compound, symmetry, system, method, remark, result, expt.
cubic gallium(III) nitride, -, "Se_Ga, 1 in 16", HISS, -, theoretical maximum gap around the Fermi energy 1.772 eV; theoretical HOMO-LUMO gap 1.772 eV; net μ_spin per cell 1 Bohr magnetons; largest atomic spin magnetic moment 0.501 Bohr magnetons, undoped GaN (F-43m): band gap = 3.28 eV
KAsF6, R-3m, -, r²SCAN, -, volume 14.0 Å³ per atom, volume = 14.11 Å³/atom (diffraction)
Pb3S2Se, P21/m, "(010) surface, 4.2 Å film", WC, -, E_vac − E_VBM 4.69 eV, -
hafnium zinc indium nitride (Hf4ZnInN2), P-6m2, "In_Zn^{×}, 32-atom cell, from the pure elements", MACE-MPA-0 (machine-learned potential), -, ΔEf -0.15 eV, -
SrZrTeO6, P312, "Zr_i^{×}, 27-atom cell", DD-r2SCANH, -, theoretical maximum gap around the Fermi energy 4.602 eV; theoretical HOMO-LUMO gap 4.602 eV, -
CsRbPdSe2, Imm2, -, DD-r2SCANH, -, theoretical maximum gap around the Fermi energy 2.231 eV; theoretical HOMO-LUMO gap 2.231 eV, -
Pd2Ge, P31m, -, r2SCAN+D3(BJ)+SOC, -, density of states within about 0.4 eV of the Fermi energy 0.240 states/eV per atom, -
Ga4P2SbAs, Pm, -, r²SCAN, -, "directional harmonic mean hole mass ⟨1/mh*⟩⁻¹ 0.184 mₑ; Voigt–Reuss–Hill shear modulus 46.87 GPa; Young's modulus E in the Hill approximation 115.8 GPa; E_mix (ref. Ga2PSb and Ga2PAs, both Pmc21) 15.79 meV/atom; ν (Hill average) 0.235; empirically estimated Vickers hardness 7.077 GPa", -
intermetallic Mg2Y3In(110) slab, P4/mmm, 8.0 Å film, HSE06, -, vacuum work function 3.74 eV, -
intermetallic Sr3PtSn3, P-1, "Al_Sn (next to 1 Pt and 1 Sn), 1 in 12", r2SCAN+D3(BJ)-ATM, -, density of states within about 0.4 eV of the Fermi energy 0.429 states/eV per atom, -
gamma-H4NI, -, "two-dimensional (2D) nanosheet, 1 layer", HSE06+D3, -, theoretical direct band gap 5.537 eV; directional harmonic mean hole mass ⟨1/mh*⟩⁻¹ 5.552 mₑ, -
iron aluminum boride (Fe2AlB2), P4/mbm, "(100) facet, 8.3 Å film", HISS, -, density of states within about 0.2 eV of the Fermi energy 0.155 states/eV per atom; degree of spin polarisation around EF -15.40 %; largest atomic spin magnetic moment 2.334 Bohr magnetons, -
Hf2Ge, I4/mcm, "(101) surface, 6.1 Å film", HSE06, -, theoretical band gap 0.00 eV, "bulk Hf2Ge (I4/mcm): band gap = 0 eV (metallic, no gap)"
Ga3Al2P2As3, C2, -, r2SCAN+rVV10, -, theoretical maximum gap around the Fermi energy 1.730 eV; theoretical HOMO-LUMO gap 1.730 eV, -
intermetallic ZrTa5Ru6(001) slab, P2/m, 20.4 Å film, r²SCAN, -, theoretical band gap 0.00 eV, -
strontium zinc antimonide (SrZn3Sb3), R-3, "Ga_Sb, 1 in 12", r²SCAN, -, substitution energy 0.75 eV, -
Fr2HgF2Cl2(100) slab, I4/mmm, 9.9 Å film, r2SCAN+D3(BJ)-ATM, -, electron affinity χ 2.81 eV, -
potassium chromium oxide (K2Cr3O10), P21/c, "v_O^{×} (site 4 of 10), 60-atom cell", PBEsol, -, average outward movement of the atoms coordinating the defect site 0.976 Å; maximum atomic displacement in the host lattice 0.995 Å, -
Sb2OSSe, C2/m, -, r2SCAN+D3(BJ), -, incompressibility 30 GPa, -
rhodium boride (Rh2B), Pnnm, -, BLYP, -, density of states within about 0.2 eV of the Fermi energy 0.856 states/eV per atom, -
NdTeCl, -, "(001)-oriented slab, about 8 Å thick, with Se for the outermost Te", PBEsol, -, mean distance to the closest neighbouring atom 3.013 Å; vertical distance between the top and bottom atoms 5.462 Å; separation between a replacement atom and the closest atom in the rest of the thin film 3.227 Å, -
lanthanum ruthenium iron silicide (La2RuFeSi4), Amm2, "(010) facet, 6.3 Å film", r²SCAN, -, theoretical band gap 0.00 eV, -
Sc8C2N3(110) slab, C2/m, 11.0 Å film, PET-OMAD-S (machine-learned potential), -, surface energy per unit area 1.32 J m-2, -
intermetallic CaMgCu(100) slab, Pbcm, 11.4 Å film, vdW-DF2, doubtful, density of states within about 0.2 eV of the Fermi energy 0.573 states/eV per atom, -